DFT results

Calculations on trigonal Cd2ZnF6 (No. 164) with PBEsol (remark: without LO-TO splitting) yield a highest optical phonon frequency at Γ of 384 cm⁻¹.
With PET-OMAD-S (machine-learned potential), we obtain for tetragonal ordered Ga0.5Al0.5P (No. 115) a bulk elastic modulus of 80 GPa.
With PBE, we obtain for monoclinic ScTaSb2Cl2 (No. 10) a calculated energy gap of 0.00 eV.
Calculations on moissanite-6H (silicon carbide) (input structure in space group P63mc) with PET-OMat-S (machine-learned potential) yield a relative energy vs. the R3m polymorph of -0.71 meV/atom.
With r²SCAN, we obtain for LaYPt4Si4 (Cmmm) (+1% uniaxial strain along [100], other dimensions held) a density of states N(E) averaged over approximately EF ± 0.2 eV of 0.335 states/eV per atom, an energy difference ΔE with respect to the unstrained lattice of 0.860 meV/atom and an applied uniaxial stress (σ > 0 for tension) of 1.736 GPa.
With LDA, we obtain for AlInN2 (Pmma) a volume of 16.2 Å³/atom.
With PBE, we obtain for CuAu-ordered copper indium sulfide (ε = +2% along [100], all other strain components zero) an energy difference ΔE with respect to the unstrained lattice of 2.566 meV/atom and an applied uniaxial stress (σ > 0 for tension) of 2.074 GPa.
Calculations on hexagonal CoCuIn (No. 194) with MACE-MPA-0 (machine-learned potential) yield an E_f of 0.19 eV atom⁻¹.
With PBEsol, we obtain for hexagonal Mn4InAlC2 (No. 187) (in the unit cell of Ti4InAlC2) a magnetic moment of 1.16 μ_B/atom.
Calculations on orthorhombic Hf2ZrGeO8 (No. 21) with PBE0 yield a calculated lowest direct band-gap energy E_dir of 6.250 eV.
With PET-MAD-S 1.6 (machine-learned potential), we obtain for monoclinic In3GaP2As2 (No. 8) a volume of 25.6 Å³/atom.
With PW91, we obtain for tetragonal perovskite BTO (ε_[001] = +1%, uniaxial) (remark: without LO-TO splitting) a highest optical phonon frequency at Γ of 557 cm⁻¹. Measurements on unstrained BaTiO3 (P4mm) find a highest zone-centre phonon of 515 cm⁻¹ (single crystal, Raman).
With PET-OMat-S (machine-learned potential), we obtain for trigonal ordered In0.5Ga0.5Sb (No. 156) a lowest zone-center optical phonon frequency (negative if imaginary) of 31.55 cm⁻¹.
Calculations on trigonal GaAlPSb (No. 156) (+3% (0001) biaxial strain, out-of-plane dimension fixed) with PBE+D3(BJ) yield an energy difference ΔE with respect to the unstrained lattice of 18.84 meV/atom and an average in-plane stress (tensile positive) of 3.859 GPa.
With PBEsol, we obtain for orthorhombic Fe3Co2Ni7 (No. 25) (under biaxial strain of +1.2% in the (001) plane) an a of 3.520 Å, a b-axis lattice constant of 3.533 Å, a c-axis lattice parameter of 10.31 Å, a D_calc of 9.015 g/cm3, a mean nearest-neighbour distance of 2.450 Å and a shortest center-to-vertex distance in the Fe coordination polyhedron of 2.436 Å.
With SevenNet-l3i5 (machine-learned potential), we obtain for trigonal Mg3P2 (magnesium phosphide) (No. 164) an E_f of -0.63 eV atom⁻¹. In the lab, Mg3P2 (Ia-3) shows a formation enthalpy of -464 kJ/mol (298 K).